Computed values

With DFT (r2SCAN), we obtain for hcp Tm a polycrystalline Young's modulus E of 80.3 GPa, a Poisson coefficient ν in the isotropic approximation of 0.210, a C11 of 94.0 GPa, a C12 of 32.4 GPa, a C13 of 18.3 GPa and a C33 of 90.2 GPa. In experiments on it, the Young's modulus is 73.9 GPa (hcp), the Poisson's ratio is 0.213 (298 K), the C11 is 92.5 GPa (ultrasonic velocities at room temperature), the C12 is 33.5 GPa (ultrasonic velocities at room temperature) and the C33 is 81.5 GPa (ultrasonic velocities at room temperature). Calculations on anti-NiAs-type CrH with MS2 yield an a of 2.738 Å and a c-axis length of 4.458 Å. Experimentally, CrH (P63/mmc) has a = 2.727 Å (hcp). Calculations on B4Be4Na2O11 in #1 with vdW-DF3-opt2 yield an a of 8.876 Å, a unit-cell edge length b of 12.718 Å, a c-axis length of 15.285 Å, an α of 89.99 deg, a β of 89.99 deg and a γ of 69.46 deg. Calculations on orthorhombic CaO3Sn with DFT (r2SCAN) yield a cohesive energy of 5.27 eV/atom. Calculations on antiferroelectric orthorhombic NaNbO3 in #57 (using the r²SCAN-relaxed structure) with QSGW with the vertex yield a calculated smallest valence-to-conduction band separation at the same k-point of 5.13 eV. As measured, it has a smallest direct gap of 4.45 eV (295 K, spectroscopic ellipsometry). Calculations on rock-salt NY (using the r²SCAN-relaxed structure) with CAM-B3LYP yield a calculated smallest valence-to-conduction band separation at the same k-point of 4.41 eV. Experimentally, it has a smallest direct gap of 1.45 eV (powder, optical absorption edge). With HSE06+D3, we obtain for cubic CeO2 a rigidity modulus μ of the isotropic aggregate of 89.9 GPa, a polycrystalline Young's modulus E of 237 GPa, a Poisson coefficient ν in the isotropic approximation of 0.319, a C11 of 417 GPa, a C12 of 120 GPa and a C13 of 120 GPa. In experiments on it, the shear modulus is 82.7 GPa (cubic fluorite, ceramic, ultrasonic shear sound speed and XRD density), the Young's modulus is 249 GPa (fluorite, polycrystal, 298 K), the Poisson's ratio is 0.311 (cubic), the C11 is 403 GPa (fluorite, single crystal, 298 K) and the C12 is 105 GPa (fluorite, single crystal, 298 K). With RPBE, we obtain for sulvanite (Cu3S4V) (remark: without LO-TO splitting) a highest Γ-point phonon frequency of 428 cm⁻¹. Calculations on α-Zr with optB86b-vdW yield an a of 3.203 Å and a c-axis length of 5.135 Å. Experiment gives it a = 3.22, c = 5.123 Å (hcp). Calculations on Mg3N4SiSr in #88 (using the r²SCAN-relaxed structure) with evGW0 yield a calculated band-gap energy of 4.49 eV. In experiments on it, the band gap is 3.9 eV (approximate). Calculations on GeP4Rb4S12 in #15 with B3LYP yield an a of 13.341 Å, a unit-cell edge length b of 8.587 Å, a c-axis length of 24.607 Å and a β of 102.45 deg. With BLYP, we obtain for 211 MAX phase AlCTa2 an a of 3.136 Å and a c-axis length of 13.992 Å. Experiment gives it a = 3.075, c = 13.83 Å.